compound, space group, case, expt., method, remark, result
Ti3VMo, P21/m, (100) surface, -, r²SCAN, -, specific surface energy 2.02 J m-2
La3B2N5, P21/c, (010) surface, -, the study of adsorption in HSE06 (starting from r2SCAN's structures), -, CO adsorption energy (HSE06) -1.26 eV
TiSnO₄(111̄) surface, P2/c, -, -, r²SCAN, -, specific surface energy 1.16 J m-2
In₂V₂O₇(010) surface, C2/m, -, -, r2SCAN+U+rVV10, -, specific surface energy 1.10 J m-2
La3Pt2Cu, Pnma, (101) surface, -, RPBE, "on (101), next to Cu and La", DFT-RPBE energy of side-by-side N₂ dissociation products -3.21 eV
Ag₁₆Zn₈TiSi₇Se₃₂(101) surface, I4̄, -, -, r²SCAN, -, specific surface energy 0.32 J m-2
GaHf₃N₂, P6₃/mmc, -, -, r²SCAN, -, volume 14.1 Å³ per atom
Nb₂Si, I4/mcm, -, -, GGA-PBEsol, -, shear modulus 106 GPa; Young's modulus (Y) 271 GPa
Ag₂MgSiTe₄, I4̄, -, -, HSE, -, calculated lowest direct bandgap 1.78 eV; calculated band gap including spin-orbit coupling 1.56 eV
CdGeP₂ chalcopyrite, -, -, volume 22.15 Å³/atom (diffraction), optB86b-vdW, -, volume 22.6 Å³ per atom
U3Co2Ni4, P-1, -, -, r²SCAN, the magnetic order is undecided, maximum local magnetic moment 1.83 μ_B; magnetic polarization J 0.42 T; magnitude of the spin polarisation of the Fermi-level density of states 47 %
Sm₂Ir₃Ga₉, Cmcm, "neutral missing Ga atom, Ga-rich", -, r²SCAN, -, defect formation enthalpy ΔHf 2.02 eV
Bi12SnO20, I23, interstitial Ni, -, "r2SCAN, against HSE06's band edges", -, "donor ionization energy 0.71 eV; acceptor level above the VBM 3.16 eV; deepest defect transition level, from the nearer of the VBM and CBM 1.46 eV"
Hf₅Ge₃, P6₃/mcm, -, -, GGA-PBEsol, -, magnetic moment per atom 0.00 μB/atom
WCoB, Pnma, -, -, r²SCAN, -, magnetic moment per atom 0.00 μB/atom
Mg₃V₂O₈, C2/m, -, -, r²SCAN, -, volume 12.0 Å³ per atom